Computed values

MgLaNi₂In₂ (space group #164) by DFT-r2SCAN -> average volume per atom 20.7 A^3/atom
Mg₂AlBiO₆ (space group #146), +1.6% (0001) biaxial strain by DFT-HSE06 -> average volume per atom 10.7 A^3/atom
C₄H₅NO₄Se (space group #2), +0.8% [010] uniaxial strain by rVV10 -> average volume per atom 10.5 A^3/atom
BaCa₅ZrO₈ (space group #71) by DFT-r2SCAN -> average volume per atom 15.7 A^3/atom
GaSnBi (space group I4mm), +1% biaxial strain in the (100) plane by PET-OMAD-S (machine-learned potential) -> average volume per atom 25.1 A^3/atom
NaCdF₃ (space group #221) by DFT-r2SCAN -> average volume per atom 16.7 A^3/atom
AlGa3P2As2 (space group Cm), at 1 GPa by DFT-PBEsol -> average volume per atom 21.2 A^3/atom
NpCl3 (space group P63/m) by N12 -> average volume per atom 25.1 A^3/atom; vs experiment: volume 25.36 Å³/atom (diffraction)